alpha-Mg3Sb2
functional: vdW-DF3-opt2
formation enthalpy: -0.40 eV atom⁻¹
experiment: formation enthalpy -240 kJ/mol (298 K, thermochemical tables)

Re2C in P63/mmc
functional: PET-OMat, Reuss's bound at 300 K, on a structure that the potential relaxed and DFT didn't
B0: 369 GPa
experiment: bulk modulus 375 GPa (single crystal, single-crystal XRD under compression)

B2 CsI
functional: PBE0
single-crystal elastic constant C33: 21.9 GPa
single-crystal elastic constant C44: 4.6 GPa
single-crystal elastic constant C66: 4.6 GPa
experiment: C44 6.2 GPa (single crystal, 298 K, adiabatic)

GaBr3 in P21/c
functional: BEEF-vdW
unit cell dimension a: 9.328 Å
unit-cell edge length b: 5.998 Å
lattice parameter c: 11.656 Å
β: 108.13 degrees

alpha-Ta5Si3 in I4/mcm
functional: DFT-PBEsol
unit cell dimension a: 6.503 Å
lattice parameter c: 11.820 Å
experiment: a = 6.516 Å (T2, tetragonal)

NiO in Fm-3m
functional: rVV10
formation enthalpy: -0.83 eV atom⁻¹
experiment: formation enthalpy -244 kJ/mol (298 K)

rock-salt RbF, with r2SCAN cell and atomic positions
functional: CAM-B3LYP
theoretical lowest direct bandgap: 10.89 eV
experiment: band gap 10.4 eV

ZnGa2O4 spinel
functional: r2SCAN+D3
formation enthalpy: -2.04 eV atom⁻¹

Pb2NbO2(SeO3)2Cl in P21, on the r2SCAN structure
functional: G0W0 from PBE
theoretical VBM–CBM gap: 4.31 eV
experiment: Pb2NbO2(SeO3)2Cl (monoclinic): band gap 3.67 eV

anti-CdCl2-type Y2C
functional: B3LYP
theoretical VBM–CBM gap: 0.40 eV
experiment: band gap 0 eV (metallic, no gap)

OsTe2 in Pa-3
functional: HSE06+D3
theoretical VBM–CBM gap: 0.49 eV

Pd
functional: OFR2
net magnetization: 0.27 μ_B/atom

NbI5 in P-1, after r2SCAN+rVV10 structural relaxation
functional: G0W0 from HSE06
theoretical VBM–CBM gap: 1.66 eV
experiment: NbI5 (phase not stated): band gap 1.0 eV

Cr2N in P-31m
functional: r2SCAN+D3
mean atomic volume: 10.1 Å3/atom
experiment: volume 9.97 Å³/atom (diffraction)

rock-salt LiH
functional: revPBE+D3
highest zone-center phonon frequency with LO-TO splitting: 1209 cm⁻¹
longitudinal optical phonon frequency at the Γ point: 1209 cm⁻¹
experiment: zone-centre LO phonon 140 meV, or 1130 cm⁻¹

A15 Cr3Ga in Pm-3n
functional: optB88-vdW
spin moment per Cr atom: 0.00 Bohr magnetons

Na2SrGeS4 in R3c
functional: DFT-r2SCAN
theoretical VBM–CBM gap: 3.18 eV
experiment: optical gap 3.8 eV (at an unstated temperature, from the absorption edge)

zircon-type YbVO4
functional: rev-vdW-DF2
spin moment per Yb atom: 0.82 Bohr magnetons

Ag2PdO2 in Immm
functional: DFT (LDA)
theoretical VBM–CBM gap: 0.00 eV

rock-salt TaC in Fm-3m
functional: r2SCAN+D3
aggregate shear modulus: 238 GPa
polycrystalline elastic modulus E: 581 GPa
aggregate Poisson's ratio: 0.222
single-crystal elastic constant C11: 778 GPa
single-crystal elastic constant C12: 133 GPa
single-crystal elastic constant C13: 133 GPa
experiment: shear modulus 220 GPa (B1, 300 K), Young's modulus 538 GPa (preferred value), Poisson's ratio 0.24 (face centered cubic), C11 550 GPa (B1, single crystal, neutron data), C12 150 GPa (B1, single crystal, neutron data)

GaN
functional: r2SCAN+D3
B0: 201 GPa
experiment: bulk modulus 207 GPa (wurtzite, single crystal, X-ray diffraction)

D024 HfPd3 in P63/mmc
functional: r2SCAN+rVV10
mean atomic volume: 15.6 Å3/atom
experiment: volume 15.57 Å³/atom (diffraction)

Na2CdSnS4 in C2
functional: PBE0
theoretical lowest direct bandgap: 3.76 eV

K3Nb2AsSe11 in Cc
functional: vdW-DF-cx
theoretical lowest direct bandgap: 1.15 eV

CsCl-type IrAl
functional: HSE06+D3
formation enthalpy: -1.22 eV atom⁻¹
experiment: formation enthalpy -185.5 kJ/mol (powder, direct synthesis calorimetry)

K4Nb6O17 in Pna21
functional: DFT-PBE
formation enthalpy: -2.59 eV atom⁻¹

ZrSiS in P4/nmm
functional: revTPSS
B0: 137 GPa
experiment: bulk modulus 141 GPa (tetragonal PbFCl-type, high-pressure synchrotron XRD)

zinc-blende BeS in F-43m
functional: BEEF-vdW, with its ensemble's spread
formation enthalpy: -1.08 eV atom⁻¹
experiment: formation enthalpy -56.1 kcal/mol (sphalerite, powder)

CdCl2 in R-3m
functional: PBE+D3
unit cell dimension a: 3.856 Å
lattice parameter c: 17.578 Å
experiment: a = 3.854, c = 17.46 Å (hexagonal)

K2AgVS4 in Fddd, after r2SCAN+rVV10 structural relaxation
functional: TASK
theoretical lowest direct bandgap: 1.86 eV

Na2Ti2As2O in I4/mmm
functional: PBE+D3
remark: in its own antiferromagnetic order
net magnetization: 0.00 μ_B/atom

C15 LaIr2
functional: DFT-PBEsol
mean atomic volume: 18.6 Å3/atom
experiment: volume 18.92 Å³/atom (diffraction)